{"compound": "Ca₂SnZn", "space_group": "Fm3̄m", "system": "at the lattice parameters of Ca₂HgSn", "method": "WC", "calculated band gap [eV]": 0.00}
{"compound": "Pb2MgZn3S6", "space_group": "Pm", "method": "r2SCAN meta-GGA", "density [g/cm³]": 4.965, "mean distance to the nearest neighbour [Å]": 2.430, "lattice constant a [Å]": 6.797, "lattice constant b [Å]": 3.919, "lattice constant c [Å]": 10.63, "β of the conventional cell [°]": 102.3}
{"compound": "In5Ga3Te4Se4", "space_group": "P3m1", "system": "at 6 GPa", "method": "r2SCAN+D3(BJ)", "calculated smallest direct gap [eV]": 0.608}
{"compound": "In3AlN2P2", "space_group": "Pmm2", "method": "DFT (PBEsol)", "calculated band gap [eV]": 0.00}
{"compound": "Co₄Cu", "space_group": "I4/m", "method": "PBEsol+SOC", "magnetic moment [μB per atom]": 1.30}
{"compound": "MnNi₂Pt", "space_group": "Pmmm", "method": "MACE-MPA-0 (machine-learned potential)", "volume [Å³ per atom]": 12.9}
{"compound": "As₄CaMg₅", "space_group": "P3̄m1", "system": "+1% biaxial strain parallel to (0001)", "method": "DFT-LDA", "hole mass (harmonic mean over directions) [m_e]": 0.196, "energy relative to the unstrained cell [meV/atom]": 1.740, "mean in-plane stress, positive in tension [GPa]": 1.308}
{"compound": "Mn₄Mo₅Nb", "space_group": "P4/mmm", "method": "r2SCAN meta-GGA", "remark": "doubtful", "density [g/cm³]": 8.916, "mean distance to the nearest neighbour [Å]": 2.669, "lattice constant a [Å]": 3.129, "lattice constant c [Å]": 15.07, "mean distance from the Nb site to its 8 nearest neighbours [Å]": 2.731}
{"compound": "LiAgGa2Se4", "space_group": "I-4", "method": "MACE-MPA-0 (machine-learned potential)", "volume [Å³ per atom]": 25.0}
{"compound": "Co₂SnTi", "space_group": "P4/mmm", "system": "+1% biaxial strain parallel to (001)", "method": "DFT (PBEsol)", "density of states within about 0.2 eV of the Fermi level [states/eV per atom]": 0.754, "mean Fermi velocity [10⁵ m/s]": 1.935, "spin polarisation near the Fermi level [%]": -31.10, "largest spin moment on one atom [μB]": 0.769, "energy relative to the unstrained cell [meV/atom]": 2.604, "mean in-plane stress, positive in tension [GPa]": 2.926, "experiment": "unstrained Co2SnTi (Fm-3m): ordered moment = 1.03 μB (for Co, Moment per Co)"}
{"compound": "IrKSe₂", "space_group": "R3̄m", "method": "DFT (PBEsol)", "bulk modulus [GPa]": 62}
{"compound": "NiPtAg4Cu10", "space_group": "Pm", "system": "-3% uniaxial strain along [001]", "method": "r2SCAN+SOC", "density of states within about 0.4 eV of the Fermi level [states/eV per atom]": 0.376}
{"compound": "Sc2Zr2Se3S3", "space_group": "Pm", "method": "MACE-MPA-0 (machine-learned potential)", "shear modulus (Hill average) [GPa]": 33.06, "Young's modulus (Hill average) [GPa]": 75.21, "Poisson's ratio (Hill average)": 0.137, "longitudinal speed of sound in a polycrystal [km/s]": 4.248, "transverse speed of sound in a polycrystal [km/s]": 2.754, "elastic Debye temperature [K]": 316.0}
{"compound": "Ga₃NiSr", "space_group": "I4mm", "method": "PET-OMat-S (machine-learned potential)", "bulk modulus [GPa]": 61}
{"compound": "CdNaPbSb", "space_group": "F4̄3m", "method": "vdW-DF3-opt2", "formation energy [eV per atom]": -0.10}
{"compound": "As₂Ca₃Hg₃Sb", "space_group": "P6̄2m", "method": "MS1", "formation energy [eV per atom]": -0.70}